* GeSn2C2 (Imm2), at a pressure of 1 GPa: rev-vdW-DF2 (remark: doubtful: the average over energy may be far from the value at the Fermi level itself, and can even change the other way) average DOS within approximately ±0.2 eV of the Fermi level 0.302 states/eV per atom
* ZrTi3Si4 (Pm), at 8 GPa: r²SCAN largest Ti–ligand distance in the first coordination shell 2.801 Å, ΔV/V0 -4.684 %
* InAlO3 (P63/mmc), on the lattice of InGaO3: GGA-PBE minimum optical phonon frequency ω_min at the Γ point (imaginary modes negative) 85.51 1/cm, average high-frequency dielectric constant 4.191, polarization-averaged long-wavelength refractive index 2.047
* HfTaNb2N4 (C2/m): PET-OMat-S (machine-learned potential) (remark: without LO-TO splitting) ω_max(Γ) 594 1/cm
* 2H-SiC (P63mc): r²SCAN Debye temperature from elastic constants 1191 K; vs measured: SiC (3C, F-43m): Debye temperature = 1200 K
* Be2SbI (P3m1): PET-OMat-S+D3(BJ) (machine-learned potential) stiffness matrix element C44 14.52 GPa, Voigt-Reuss-Hill Poisson ratio ν_VRH 0.229
* CoFe (C2/m): GGA-PBE mean atomic volume 11.5 Å³ per atom; vs measured: CoFe (Pm-3m): volume = 11.66 Å³/atom (diffraction)
* CsTiBr3 (P63/mmc), +1% biaxial strain in the (0001) plane: GGA-PBEsol mean atomic volume 30.4 Å³ per atom; vs measured: unstrained CsTiBr3 (P63/mmc): volume = 32.27 Å³/atom (diffraction)
* VWC2 (P-6m2): SevenNet-l3i5 (machine-learned potential) stiffness matrix element C11 331.8 GPa, stiffness matrix element C12 359.9 GPa, stiffness matrix element C13 63.43 GPa, stiffness matrix element C33 710.2 GPa, stiffness matrix element C44 59.62 GPa
* GeSe, 2D form, +3% uniaxial strain along the shortest lattice vector, other dimensions fixed: HSE E_vac − E_VBM 4.78 eV
* ordered Mg0.5Zn0.5Te (R3m), at a pressure of 1.5 GPa: HSE06@PBE calculated band gap 2.33 eV
* zinc blende BP, uniaxial strain ε = -2% along [110]: GFN1-xTB (tight binding) mean atomic volume 11.8 Å³ per atom; vs measured: unstrained BP (F-43m): volume = 11.77 Å³/atom (diffraction)
* LiMg6GaO8 (P4/mmm): r²SCAN calculated band gap 3.34 eV
* Nb2Cr2Ni2C (I-4m2): GGA-PBE mean atomic volume 12.6 Å³ per atom
* InFeO3 (Pm-3m): GGA-PBEsol net magnetic moment μ 0.56 Bohr magnetons per atom
* ordered AlP0.5As0.5 (F-43m): DFT-LDA average electron effective mass 0.31 m_e
* trigonal Te: r²SCAN stiffness matrix element C33 61.97 GPa, stiffness matrix element C44 24.94 GPa, Voigt-Reuss-Hill Poisson ratio ν_VRH 0.219, polycrystalline longitudinal elastic wave velocity vl 2.362 km/s, S-wave velocity of the polycrystalline material 1.417 km/s, Debye temperature from elastic constants 141.7 K; vs measured: C33 = 72.2 GPa (trigonal, single crystal), C44 = 31.4 GPa (trigonal, adiabatic), Poisson's ratio = 0.33 (hexagonal), longitudinal speed of sound = 2610 m/s (hexagonal, 293 K), transverse speed of sound = 1.41 km/s (polycrystal, 98% dense, ultrasonic pulse-echo), Debye temperature = 153 K (trigonal)
* FeCo2Te4 (C2/m): PET-OMat-S (machine-learned potential) minimum optical phonon frequency ω_min at the Γ point (imaginary modes negative) 77.94 1/cm
* double perovskite Ba2ZnOsO6: rev-vdW-DF2 mean atomic volume 13.4 Å³ per atom
* PtPdNi2 (I-4m2): PET-OMat-S (machine-learned potential) K0 194 GPa
* VW4Si10 (I4/mmm): PET-OMAD-S (machine-learned potential) Hill shear modulus 163.7 GPa, Young's modulus (Voigt–Reuss–Hill average) 388.3 GPa, stiffness matrix element C11 368.6 GPa, stiffness matrix element C12 125.7 GPa, stiffness matrix element C13 95.33 GPa, stiffness matrix element C33 494.6 GPa
* ZrSiC2 (P63mc), (0001) in-plane biaxial strain of +2%: GGA-PBEsol (remark: without LO-TO splitting) ω_max(Γ) 790 1/cm
* Ba3ZrSn2O9 (P4/mmm), uniaxial strain ε = +0.5% along [001]: PET-OMat-S+D3(BJ) (machine-learned potential) strain energy 0.262 meV/atom, uniaxial normal stress (compression negative) 1.153 GPa
* TiCoBi (F-43m), constrained to the ZrCoBi lattice: PET-OMat-S (machine-learned potential) (remark: without LO-TO splitting) ω_max(Γ) 184 1/cm